First-principles data

| Compound | Symmetry | Case | experiment | Functional | Calculated electronic band gap [eV] |
|---|---|---|---|---|---|
| CsNa₂CuS₂ | I4/mmm | - | - | r2SCAN+D4 | 2.5 |
| SrMgSe₂ | R3m | - | - | HSE06 | 3.0 |
| L12 Mn3Ge | Pm-3m | -1.2% uniaxial strain along [001] | unstrained Mn3Ge (phase not stated): band gap = 0 eV (a metal, no gap) | WC | 0.0 |
| Ti₅Al₂ | C2/m | under an applied pressure of 3 GPa | - | r2SCAN | 0.0 |
| In₄P₃As | P3m1 | under uniaxial strain of +2.4% in the [0001] direction, other dimensions fixed | - | DD-RSH-CAM | 0.8 |
| BaSrAg₄Ge₂Si₂ | Amm2 | +3% (001) biaxial strain | - | HSE06 | 0.0 |
| LuSc₂AlN₄ | R3m | - | - | rVV10 | 0.2 |
| Cd₅ZnSTe₅ | P3m1 | - | - | GLLB-SC | 0.9 |
| Ti2AuZn | I4/mmm | on the lattice of Ti2PdZn | - | PBEsol | 0.0 |
| ScGaAl₂N₄ | P4mm | under an applied pressure of 2 GPa | - | HSE06 | 1.9 |
| Y3Cu3SiGe2 | P-62m | - | - | HSE06 | 0.0 |
| SrGeAs2O8 | C2/m | - | - | QSGW | 7.2 |
| K₂LiSb | F-43m | - | - | GW (G0W0@HSE06) | 2.1 |
| Mg₃MoP₄ | Pmn2₁ | +0.5% uniaxial deformation along [100] | - | B1WC | 1.4 |
| Ti₆PtAg | Pm-3 | - | - | HSE06 | 0.0 |
| MgCd₃SeTe₃ | P3m1 | under uniaxial strain of +1.5% in the [11-20] direction, other dimensions fixed | - | HSEsol | 1.3 |
| NiPdP | P-62m | - | - | HSE06 | 0.0 |
| PdInSn | F-43m | - | - | HSE06 | 0.0 |
| RbOsF₆ | R-3m | - | - | r2SCAN | 2.1 |
| Nb₄N₅ | I4/m | -1.6% (001) biaxial strain | - | LAK | 0.0 |
| anticotunnite lithia | - | +0.5% uniaxial deformation along [010] | unstrained Li2O (Fm-3m): optical gap = 6.6 eV (optical absorption) | HISS | 8.6 |
| Cd2SnS2Te | P3m1 | on the lattice of Cd2ZnS2Te | - | r2SCAN | 0.4 |
| wurtzite zinc(II) selenide | - | - | band gap = 2.8 eV (wurtzite) | TASK | 2.9 |
| Ba₂Zn₂AsSbF₂ | P4mm | -1.5% uniaxial deformation along [100] | - | HSE06 | 0.5 |
| 8H-zinc(II) sulfide | P6₃mc | +0.8% (11-20) biaxial strain | unstrained ZnS (8H, P63mc): band gap = 3.83 eV | HSE06 | 3.3 |
| Zn₄SSe₃ | P3m1 | -1% (0001) biaxial strain | - | HSE06 | 2.5 |
| Al₂NP | R3m | -3% (0001) biaxial strain | - | HSEsol | 0.0 |
| Cu₂STe | I-42d | - | - | N12-SX | 0.0 |
| Sc₂SiTe | R-3m | +2% biaxial strain parallel to (10-10), zero out-of-plane strain | - | TPSS | 0.0 |
| strontium orthogermanate | I4/mmm | +1.5% (001) biaxial strain | - | HSEsol | 4.3 |
| RuRhAl2 | Fm-3m | - | - | HSE06 | 0.0 |
| Ir₄CuAl₃ | P4/mmm | - | - | r2SCAN+rVV10 | 0.0 |